CaMn2Sb2 (space group P-3m1, trigonal), at 6 GPa by PBE => theoretical energy gap 0.0 eV
Li2GaAlO4 (space group P2/m, monoclinic), at 7.5 GPa by PET-OMAD-S (machine-learned potential) => volume 8 Å^3/atom
rock-salt hafnium nitride by LDA (remark: without LO-TO splitting) => highest optical phonon frequency at Γ 520 cm^-1
GaAl2N3 (space group P3m1, trigonal), -0.5% biaxial strain in the (0001) plane by PBEsol => out-of-plane strain ε⊥ for the (0001) orientation 0.273 %
WHfO4 (space group Cmmm, orthorhombic) by LDA => DOS near EF (about ±0.2 eV) 0.740 states/eV per atom
GaSbP2 (space group P-4m2, tetragonal) by PBEsol => crystal density 4.345 g/cm^3, mean NN distance 2.445 angstrom, lattice parameter a 3.885 angstrom, lattice constant c 6.416 angstrom, mean Sb-site bond distance (CN = 4) 2.691 angstrom
rhombohedral bismuth (space group R-3m, rhombohedral) by PW91 (remark: doubtful) => DOS near EF (about ±0.2 eV) 0.073 states/eV per atom
LaFe2P2 (space group I4/mmm) by PBE => ρ × λ parallel to the c axis 8.178 10⁻¹⁶ Ω m²
InGaSeTe (space group R3m, rhombohedral) by LDA (remark: doubtful: the gap is so narrow that the bands may be inverted) => mh* (harmonic average over directions) 0.074 m₀
ZrSn3S8 (space group R-3m, rhombohedral), -3% uniaxial strain along [0001] by PBEsol => theoretical energy gap 0.6 eV
Mn2BiCl (space group P-6m2) by PBE+U => magnetization M 0.0 μB/atom
CdMn2Te3 (space group P3m1, trigonal), +1% uniaxial strain along [0001] by PBEsol => theoretical energy gap 0.0 eV
BiSb3Se2Te4, 2D form by PBEsol => theoretical energy gap 0.6 eV
CuSnCd2Se4 (space group C2/m), at 12 GPa by PBE => volume 20 Å^3/atom
tetragonal potassium niobate, -2.4% biaxial strain in the (001) plane, other dimensions held by PBE (remark: without LO-TO splitting) => highest optical phonon frequency at Γ 662 cm^-1 [experiment: unstrained KNbO3 (orthorhombic perovskite, Amm2): highest zone-centre phonon 602 cm⁻¹ (ceramic, 300 K, Raman scattering)]
YScAlN3 (space group P3m1, trigonal), +1.2% uniaxial strain along [1-100] by LDA => E_strained − E_unstrained 1.403 meV atom⁻¹, applied uniaxial stress (σ > 0 for tension) 3.482 GPa